PET-OMat-S (machine-learned potential) gives Hf2CN4 (space group No. 164) (under uniaxial strain of +1% in the [0001] direction) a volume of 12 Å³ per atom.
DFT-LDA predicts that Cs2HgSiSe4 (space group No. 82) has a theoretical smallest direct gap of 1.546 eV.
HISS gives Ga5AlN4As2 (space group No. 156) (with the lattice vectors of Ga5AlN4P2) a density of states within about 0.4 eV of the Fermi level of 0.050 states/eV per atom.
PET-MAD-S 1.6 (machine-learned potential) predicts that LaScP2 (space group P4/mmm) has an elastic constant C44 of 41.35 GPa, a Poisson's ratio (Hill average) of 0.223, a longitudinal speed of sound in a polycrystal of 5.835 km/s, a transverse speed of sound in a polycrystal of 3.483 km/s and an elastic Debye temperature of 398.7 K.
DFT-LDA gives GaAl4P2As3 (space group No. 119) a formation energy of -0.5 eV per atom.
r2SCAN+rVV10 gives Sr2Mn2OSe2F2 (space group No. 139) a largest spin moment on one atom of 4.118 μB.
DFT-LDA predicts that CuZnHgBS4 (space group No. 82) has a hole mass (harmonic mean over directions) of 0.607 m_e and a highest zone-centre vibration of the computed cell of 662.0 cm⁻¹.
GGA-PBEsol gives K3SbTe3 (space group No. 160) a volume of 38 Å³ per atom. As measured, K3SbTe3 (P213) has a volume of 40.09 Å³/atom (diffraction).
GGA-PBEsol gives Cu2Hg2In2Te3S3 (space group No. 1) a bulk modulus of 56 GPa.
PET-OMat-S (machine-learned potential) predicts that PdNi2Ga (space group No. 123) ((110)-plane biaxial strain: -1.6%) has a lowest optical phonon at the zone centre (negative if imaginary) of 123.6 cm⁻¹.
HSE06 hybrid DFT gives Zr2Ti2PdPt3Si4 (space group No. 42) a theoretical band gap of 1.5 eV.
GGA-PBEsol gives Ga3AlSbAs3 (space group No. 25) a transverse speed of sound in a polycrystal of 2.765 km/s and an elastic Debye temperature of 316.2 K.